First-principles data

Calculations on a substitutional silver impurity at the copper site in YPtCu4 (F-43m, No. 216) (1/16 substitution) with LDA yield a density of states within about 0.4 eV of the Fermi level of 0.481 states/eV per atom. With LDA, we obtain for Ni substituting for Co in Fe7Co (Im-3m) (1 in 4) a substitution energy of 0.22 eV. With PBEsol, we obtain for a substitutional gallium impurity at the silicon site in TiSiO4 (C2, No. 5) (1/6 substitution) a substitution energy of 5.66 eV. Calculations on neutral antisite niobium on the tungsten sublattice (site 1 of 2) in NbW2MoS8 (Pmm2, No. 25) (24 atoms/cell) with PBE+D3(BJ) yield a mean outward shift of the defect site's first shell of neighbours of 0.033 Å and a largest shift of a host atom of 0.057 Å. Calculations on Si3C2Ge (Imm2, No. 44) with MACE-MPA-0 (machine-learned potential) (remark: without LO-TO splitting) yield a top optical phonon of 588 cm-1. Calculations on the CrNb2CN2 (001) surface (Immm, No. 71) (slab thickness = 9.2 Å) with SevenNet-l3i5 (machine-learned potential) yield a surface energy of 1.86 J/m2. Calculations on the ZrPtSi2 (010) surface (Pmn21, No. 31) (slab thickness = 11.5 Å) with rev-vdW-DF2 (remark: doubtful: it includes the strain energy of another functional's geometry) yield a surface energy of 1.94 J/m2. Calculations on the GaAl3Sb4 (11-20) surface (R3m, No. 160) (slab thickness = 6.5 Å) with r2SCAN+D3(BJ) yield an electron affinity of 4.90 eV. Calculations on B1 SrS with PBEsol yield a theoretical band gap of 2.29 eV. Experiment gives it a band gap of 4.1 eV (298 K). Calculations on Mo2S3Se (P-3m1) with B3LYP yield a theoretical widest gap near the Fermi level of 1.331 eV and a theoretical gap between filled and empty levels of 1.331 eV. Measurements on Mo2S3Se (alloy, P63/mmc) find an optical gap of 1.79 eV (1 layer, photoluminescence). Calculations on the zinc-blende BN (110) surface (slab thickness = 8.9 Å) with HSE06 yield a theoretical smallest direct gap of 4.184 eV. In experiments on BN (hexagonal (h-BN), P63/mmc), the smallest direct gap is 6.45 eV (film, doped, 300 K, photocurrent excitation spectroscopy). Calculations on a neutral tellurium vacancy (next to 3 Cr) in MoCrTe4 (P-6m2, No. 187) (24 atoms/cell) with rev-vdW-DF2 yield a mean outward shift of the defect site's first shell of neighbours of 0.432 Å and a largest shift of a host atom of 1.627 Å.